Calculated properties

Pd in Fm-3m, (001) surface, 21.3 Å film by rVV10 (remark: doubtful: it includes the strain energy of another functional's geometry) => surface energy 1.71 J/m² [experiment: Pd (fcc, Fm-3m): mean surface energy = 2.1 J/m²]
cadmium telluride, (110) surface plane, 9.3 Å film by HSE06@PBE => calculated smallest direct gap 2.011 eV [experiment: bulk CdTe (zinc blende, F-43m): band gap = 1.5 eV]
cuprite (dicopper oxide) by rigid-ion Morse (force field) => volume 13.0 Å³ per atom [experiment: volume = 12.96 Å³/atom (diffraction)]
NbVO5 in Cm, (010) surface plane, 7.4 Å film by DFT (PBEsol) => surface energy 0.47 J/m²
spinel tricobalt tetraoxide, C_{O} defect, 6.25% C by DFT (PBE) (remark: doubtful: the cells may be in different spin or electronic states, so their differences needn't come from the stated change) => lattice constant a 8.095 Å, mean distance from the doped site to its 4 nearest neighbours 1.868 Å, change in volume per atom 2.331 %
Sb6SeTe8 in Cm, Se_{Te}^{×} defect (site 4 of 5), 30-atom cell, from the pure elements by r2SCAN+D3(BJ) => defect formation energy -0.12 eV
ordered In0.4Ga0.6As in R3m, (11-20) surface plane, 4.1 Å film by DFT (PBEsol) => ionization potential 5.21 eV
HfZr2Si3N8 in Pm by DFT (PBEsol) => mean electron mass 1.10 electron masses
GeSc2Se2Te2 in Imm2, (100) surface plane, 5.6 Å film by DFT (PBEsol) => surface energy 0.21 J/m²
rutile vanadium dioxide by DFT (PBEsol) => volume 9.7 Å³ per atom [experiment: volume = 9.77 Å³/atom (diffraction)]
gallium(II) sulfide in P63mc, 2D form, 2 layers by HSE06@PBE => calculated band gap 2.84 eV [experiment: GaS (hexagonal layered, P63/mmc): optical gap = 3.02 eV (few layers, film, 2 layers, UV-visible absorption spectroscopy)]
ScSb3Se2Te4, 2D form by DFT (PBEsol) (remark: doubtful) => ionization potential 4.89 eV
LaTaN2O in Fmmm by MACE-MPA-0 (machine-learned potential) => energy of formation -2.04 eV per atom
Sn2CGe in R3m by SevenNet-0 (machine-learned potential) (remark: doubtful: it relaxed to a cell whose proportions differ from the given one's by over 8%) => volume 21.6 Å³ per atom
NaCl-type strontium telluride, Hg_{Sr} defect, 1 in 16 by r2SCAN meta-GGA => lattice constant a 6.680 Å, mean distance from the doped site to its 6 nearest neighbours 3.237 Å, change in volume per atom -1.131 %
PtAgCu2 in Pmm2, (110) surface plane, 6.6 Å film by r2SCAN meta-GGA (remark: doubtful) => density of states within about 0.2 eV of the Fermi level 0.359 states/eV per atom
ordered Na1.5Li0.5O in Pn-3m by DFT (PBEsol) => density 2.328 g/cm³, mean distance to the nearest neighbour 2.321 Å, lattice constant a 5.359 Å, mean distance from Li to its 4 nearest neighbours 2.321 Å, mean distance from Na to its 4 nearest neighbours 2.321 Å
strontium orthotitanate in Immm, Vac_{O}^{×} defect (site 3 of 3), under -0.75% of biaxial strain in the (100) plane, 35-atom cell by DFT (PBEsol) (remark: doubtful: the moment doesn't fit the electron count, so bands are partly filled on this k-mesh) => calculated widest gap near the Fermi level 2.293 eV, calculated gap between filled and empty levels 0.000 eV [experiment: Sr2TiO4 (I4/mmm): optical gap = 3.46 eV (from a Tauc plot for an indirect gap, at an unstated temperature, by diffuse reflectance, on a powder)]
Pd2Au in Immm, Pd_{Au}^{×} defect, 27-atom cell by r2SCAN meta-GGA (remark: doubtful) => density of states within about 0.4 eV of the Fermi level 1.032 states/eV per atom
Ni4FePt3 in I4/mmm by MACE-MPA-0 (machine-learned potential) => volume 13.1 Å³ per atom
In2AlN3 in Cm, Vac_{N}^{×} defect (site 4 of 6), 24-atom cell by PBE+D3 (remark: doubtful) => net spin moment of the cell 0.025 μB, largest spin moment on one atom 0.002 μB
IrCoSi4 in R-3m by DFT (PBE) => density of states within about 0.2 eV of the Fermi level 0.339 states/eV per atom
BiSbTe3 in R3m, 2D form, 1 layer by PBE+D3 => energy of formation -0.11 eV per atom
ordered Mg0.5Cd0.5I1.25Cl0.75, 2D form by DFT-LDA => calculated band gap 2.24 eV